DFT (r2SCAN) gives MoO3 (space group Pna21) a computed band gap of 1.9 eV. In experiments on MoO3 (Pnma), the band gap is 2.9 eV (direct).

DFT (PBEsol) predicts that MgZn4O5 (space group R3m) (+2% biaxial strain in the (10-10) plane) has a computed band gap of 0.8 eV. In the lab, Zn0.8Mg0.2O (alloy, wurtzite, P63mc) shows an optical gap of 3.75 eV (film, 300 K, nominal composition, Mg fraction 0.1725 by EDX, Tauc plot of absorption).

DFT (PBEsol) predicts that ZrNb4VN6 (space group P3m1) (at 8 GPa) has a computed band gap of 0.0 eV.

DFT (LDA) gives Sn4S5Se3 (space group Cm) (-3% uniaxial strain along [010]) a computed band gap of 0.4 eV. Experiment gives unstrained SnS1.25Se0.75 (alloy, P-3m1) an optical gap of 1.71 eV (300 K, piezoreflectance).